tetragonal Ag$_2$InBS$_4$ (I$\bar{4}$, No. 82) / r2SCAN shifted to the HSE06 gap / refractive index at 589 nm (across c): 2.75 / refractive index at 589 nm (along c): 2.73
Cs2Ag3Br5 (C2/m) / r2SCAN+rVV10 shifted to the HSE06 gap / refractive index at 589 nm (at 13° from c): 1.95 / refractive index at 589 nm (along b): 1.96 / refractive index at 589 nm (at 35° from a): 1.97
Pb2ZrTiO6 (Cm) / r2SCAN shifted to the HSE06 gap / refractive index at 589 nm (at 12° from a): 2.37 / refractive index at 589 nm (at 13° from c): 2.45 / refractive index at 589 nm (along b): 2.49 [experimental value: PbZr0.5Ti0.5O3 (alloy, P4mm): refractive index = 2.54 (film, ellipsometry at 633 nm)]
monoclinic Rb$_4$CuAuP$_2$ (C2/m, No. 12) / r2SCAN+rVV10 shifted to the HSE06 gap / refractive index at 589 nm (along b): 2.45 / refractive index at 589 nm (at 25° from a): 2.98 / refractive index at 589 nm (at 24° from c): 3.46
orthorhombic NbS$_2$ (Cmcm, No. 63) / r2SCAN+rVV10 shifted to the HSE06 gap / refractive index at 589 nm (along a): 3.29 / refractive index at 589 nm (along b): 2.88 / refractive index at 589 nm (along c): 2.11
trigonal CsMnPuF$_6$ (P312, No. 149) / r2SCAN+U shifted to the HSE06 gap / refractive index at 589 nm (across c): 1.45 / refractive index at 589 nm (along c): 1.42
C14H18Cu2N2O14 (P-1) / r2SCAN+rVV10 shifted to the HSE06 gap / refractive index at 589 nm (at 47° from b): 1.62 / refractive index at 589 nm (at 45° from a): 1.71 / refractive index at 589 nm (at 40° from c): 1.78
KSbF6 (P42/mcm) / r2SCAN shifted to the HSE06 gap / refractive index at 589 nm (across c): 1.40 / refractive index at 589 nm (along c): 1.39